First-principles data

HSE06 gives Ir3 Nb1 (Pm-3m) (+2% uniaxial strain along [110]) a V/N of 15 A^3/atom. In experiments on unstrained Ir3 Nb1 (Pm-3m), the volume is 14.72 Å³/atom (diffraction). r2SCAN gives In1 Ir2 Y2 (Immm) (+3% biaxial strain in the (100) plane) a lowest ω_opt(Γ) (< 0 if imaginary) of 79.14 cm^-1. r2SCAN predicts that manganese monogermanide (MnGe) (P2_13) (at 5 GPa) has an a-axis length of 4.717 Å, a theoretical density of 8.075 g/cm^3, an average nearest-neighbor distance of 2.410 Å, a shortest bond length from Ge to its first coordination sphere of 2.410 Å, a distance from Ge to its farthest first-shell neighbor of 2.920 Å and a volumetric strain of -5.123 %. Measurements on MnGe (cubic B20 (FeSi type), P213) at ambient pressure find a = 4.797 Å (single crystal X-ray diffraction). r²SCAN+SOC gives Bi3 La4 Sb1 Y4 (I4mm) a density of electronic states g(E) within roughly 0.4 eV on either side of the Fermi level of 0.894 states/eV per atom and a LaYBi–LaYSb mixing energy (P4/nmm endmembers as reference) of 0.990 meV per atom. PBEsol gives Al2 Ga3 N4 Sb1 (R3m) a V/N of 14 A^3/atom. r²SCAN+D3(BJ) predicts that ordered In0.6Ga0.4P0.4Sb0.6 (C2) (+0.8% biaxial strain in the (010) plane) has a V/N of 28 A^3/atom. r2SCAN gives ordered EuMgSi0.5Ge0.5 (Pmc2_1) a bulk elastic modulus of 49 GPa. PET-MAD-S 1.6 (machine-learned potential) gives Li1 Sc1 Se1 Te1 (P3m1) an elastic stiffness c44 of 4.41 GPa and a Poisson's ratio (Hill) of 0.346. TASK predicts that ordered In0.5Al0.5BN2 (I-42m) has an average electron effective mass of 0.34 m_e. HSEsol predicts that Pb4 S5 Sn1 (I4/mmm) has a V/N of 25 A^3/atom. SevenNet-l3i5 (machine-learned potential) predicts that Au1 Ni1 Sn4 (P4/mmm) has an elastic stiffness c11 of 81.96 GPa, an elastic stiffness c12 of 63.75 GPa, an elastic stiffness c13 of 45.38 GPa, an elastic stiffness c33 of 69.13 GPa and an elastic stiffness c44 of -3.94 GPa. PBEsol gives TaIrPtNi (I-4m2) a Debye characteristic temperature from elastic data of 369.1 K.